## Ta2O5 (Cmmm), (010) surface, 19.7 Å slab
PBEsol results
conduction band minimum below the vacuum level: 4.78 eV
measured: Ta2O5 (phase not stated): electron affinity 3.3 eV

## CdInAlO4 (Imma)
HSE03 results
calculated largest gap near EF: 2.775 eV
calculated ε(lowest unoccupied) − ε(highest occupied): 2.775 eV

## rutile GeO2 (P42/mnm), neutral H interstitial, 24-atom cell, Ge-rich
r²SCAN results
E_form: 2.38 eV

## NaLiTa2O6 (R3)
MACE-MPA-0 (machine-learned potential) results
bulk elastic modulus: 71 GPa

## IrCoCdSi (P4mm), (110) surface, 4.0 Å slab
r²SCAN results
net spin moment: 0.44 μ_B/atom

## Al5PAs4 (R3m), neutral phosphorus self-interstitial, 30-atom supercell, referenced to the pure elements
PBEsol+D3 results
remark: doubtful: it includes the strain energy of another functional's geometry
E_form: 2.34 eV

## ZrTe2 (P-3m1)
PET-OMat-S (machine-learned potential) results
remark: doubtful: it includes the strain energy of another functional's geometry
enthalpy of formation: -0.87 eV/atom
measured: formation enthalpy -294.1 kJ/mol (powder, 298.15 K, fluorine combustion calorimetry)

## SiO2 (P1), boron atom occupying a silicon lattice site (site 3 of 4), site fraction 1/8
PBE results
total spin moment ms of the cell: 1 μ_B
maximum spin magnetic moment on a single atom: 0.308 μ_B

## PdNi (P-3m1), (10-10) surface, 9.2 Å film
LDA results
remark: doubtful: it includes the strain energy of another functional's geometry
E_surf: 2.00 J/m²

## YRu3B2 (P6/mmm), lutetium atom occupying an yttrium lattice site, with 25% lutetium
PBE results
density of states within about 0.4 eV of the Fermi energy: 0.671 states/eV per atom

## Hf3As2S3 (P-62m)
PBE results
average volume per atom: 20.7 Å3/atom

## AgCuBr2 (R3m), mercury atom occupying a silver lattice site, site fraction 1/7
HSE06 results
remark: doubtful: differences from other cells or methods may come from unequal k-meshes, smearings or other settings
total spin moment ms of the cell: 1 μ_B
maximum spin magnetic moment on a single atom: 0.201 μ_B

## Ge3Si5 (Cm)
PBE results
Si–neighbour distance averaged over the 4 closest atoms: 2.397 Å

## Rb2SiF6 (Fm-3m)
optB88-vdW results
calculated energy band gap: 7.33 eV

## Cd2SSe (R3m), (11-20) surface, 6.3 Å slab
PBE+D4 results
remark: doubtful: it includes the strain energy of another functional's geometry
E_surf: 0.51 J/m²

## MoCoSi (F-43m), (110) surface, 9.7 Å slab
PET-OMat-S (machine-learned potential) results
E_surf: 1.87 J/m²

## Sn3S4Se2 (C2/m), 2D form, 2L
PBE0@PBE results
calculated lowest direct bandgap: 2.261 eV

## Hf2SnGeO8 (Immm)
PBE results
average volume per atom: 12.0 Å3/atom

## Ba2ZrSnO6 (Fm-3m)
HSE06@PBE results
calculated largest gap near EF: 6.062 eV
calculated ε(lowest unoccupied) − ε(highest occupied): 6.062 eV
measured: BaZr0.5Sn0.5O3 (alloy, Pm-3m): band gap 4.2 eV (UV-vis diffuse reflectance at room temperature)

## CsCl-type CsI (Pm-3m)
AM05 results
average volume per atom: 48.2 Å3/atom
measured: volume 47.62 Å³/atom (diffraction)

## η-Ta2N3 (Pnma), (001) surface, 8.1 Å slab
PBE results
work function φ: 4.50 eV

## In2Al2S5O (C2), (100) surface, 9.1 Å slab
PBE results
calculated lowest direct bandgap: 0.984 eV

## CuBS2 (I-42d), (110) surface, 3.6 Å slab
PBE results
average nearest-neighbor distance ⟨dNN⟩: 1.928 Å
distance between the top and bottom atomic planes of the slab: 2.850 Å
shortest interatomic distance: 1.817 Å

## Ta3Nb5N8 (Pm), neutral N vacancy (site 3 of 4), 32-atom cell
PBEsol results
density of states within about 0.4 eV of the Fermi energy: 0.277 states/eV per atom